DFT results

## strontium hafnium tin oxide (Sr2HfSnO6) [P4/mmm, #123], at 7.5 GPa
DFT-PBEsol results
atomic volume: 13 Å³ per atom

## SnPtS4 [P2/m], on the lattice of TiPtS4
DFT-HSE06 results
theoretical band gap Eg: 1.9 eV

## GaAl2B3N6 [Cm], -1.5% uniaxial strain along [100]
DFT-PBEsol results
orientationally averaged effective hole mass (harmonic average): 0.828 m₀
total energy per atom referenced to zero strain: 2.610 meV/atom
uniaxial stress (+ tensile, − compressive): -6.727 GPa

## tetragonal diiron arsenide
DFT-r2SCAN results
magnetic moment: 1.7 μB per atom

## CuGaO2 (copper gallium oxide) [R3m, #160]
SevenNet-l3i5 (machine-learned potential) results
lowest zone-center optical phonon frequency (negative if imaginary): 66.01 cm-1

## face-centered cubic cobalt, +1% uniaxial strain along [111]
MEAM (force field) results
total energy per atom referenced to zero strain: 0.945 meV/atom
uniaxial stress (+ tensile, − compressive): 2.732 GPa

## Sn2CO6 [C2, #5]
DFT-PBE results
remark: doubtful
orientationally averaged effective hole mass (harmonic average): 3.447 m₀

## Hf3TiSe4Te4 [P3m1, #156]
rVV10 results
electronic DOS in a window of about ±0.4 eV centered on the Fermi energy: 0.294 states/eV per atom

## moissanite-6H (silicon carbide), +1% biaxial strain in the (0001) plane
GFN1-xTB (tight binding) results
me*: 0.61 m₀
measured: unstrained SiC (6H, P63mc): electron mass = 0.61 m_e

## CoPtNi intermetallic [P3m1, #156]
SevenNet-0 (machine-learned potential) results
VRH shear modulus G: 75.90 GPa
Hill-averaged Young's modulus: 206.5 GPa
elastic modulus C11: 379.7 GPa
elastic modulus C12: 200.2 GPa
elastic modulus C13: 162.6 GPa
elastic modulus C33: 402.7 GPa

## B2 MnNi [Pm-3m, #221]
DFT-PBEsol results
VRH Poisson's ratio: 0.381

## Mg7SeTe6 [R-3m, #166], +2.4% biaxial strain in the (0001) plane, other dimensions held
DFT-PBE results
mean NN distance: 2.994 angstrom
distance from selenium to the closest atom in its first coordination shell: 2.905 angstrom
longest Se–neighbour distance in the first coordination sphere: 2.905 angstrom

## NaCl-type magnesium telluride
DFT-PBEsol results
mass per unit volume: 4.895 g/cm3
mean NN distance: 2.954 angstrom
lattice parameter a: 5.907 angstrom
mean distance d_avg of the 6 nearest atoms from the Mg site: 2.954 angstrom
measured: MgTe (wurtzite, P63mc): density = 3.85 g/cm³

## praseodymium chromium carbide (PrCrC4) [Cmmm, #65]
DFT-PBE results
formation energy per atom: 0.3 eV per atom

## Ge5As3 [P4/mmm], P4/mmm order with 58% unlike pairs
DFT-PBE results
mass per unit volume: 6.061 g/cm3
mean NN distance: 2.714 angstrom
lattice parameter a: 5.448 angstrom
unit-cell parameter c: 5.427 angstrom

## Ge4SSe2Te [Pm, #6]
rev-vdW-DF2 results
atomic volume: 24 Å³ per atom

## In2TeS [R-3m], at 1 GPa
DFT-PBE results
lattice parameter a: 4.222 angstrom
unit-cell parameter c: 20.50 angstrom
mass per unit volume: 6.126 g/cm3
mean NN distance: 2.929 angstrom
distance from tellurium to the closest atom in its first coordination shell: 3.083 angstrom
longest Te–neighbour distance in the first coordination sphere: 3.083 angstrom

## CsK2Cr2F9 [P-62c]
PBE+U results
atomic volume: 18 Å³ per atom

## Sr2ZrSnO6 [Pmna]
SevenNet-l3i5 (machine-learned potential) results
lowest zone-center optical phonon frequency (negative if imaginary): -72.91 cm-1

## AgCrSe2 (silver chromium diselenide) [R3m, #160], +1% biaxial strain in the (0001) plane
DFT-PBE results
lattice parameter a: 3.792 angstrom
unit-cell parameter c: 20.91 angstrom
mass per unit volume: 6.079 g/cm3
mean NN distance: 2.556 angstrom
distance from chromium to the closest atom in its first coordination shell: 2.539 angstrom
longest Cr–neighbour distance in the first coordination sphere: 2.595 angstrom
measured: unstrained AgCrSe2 (R3m): a = 3.69, c = 21.024 Å (4 K, diffraction)

## tetragonal zirconia
DFT-PBEsol results
theoretical band gap Eg: 4.0 eV
measured: band gap = 5.8 eV (tetragonal)

## SnTiSrBaO6 [I-4, #82]
SevenNet-l3i5 (machine-learned potential) results
elastic modulus C44: 75.13 GPa
VRH Poisson's ratio: 0.274
aggregate compressional wave velocity VP: 6.557 km/s
vt (polycrystal): 3.659 km/s
Debye temperature (elastic): 509.7 K

## BeCd3S2Se2 [Cmm2, #35]
DFT-PBEsol results
remark: doubtful
static dielectric constant ε0: 10

## Ni3Si (trinickel silicide) [Pm-3m, #221], +2% biaxial strain in the (001) plane, other dimensions held
AM05 results
lowest zone-center optical phonon frequency (negative if imaginary): 193.2 cm-1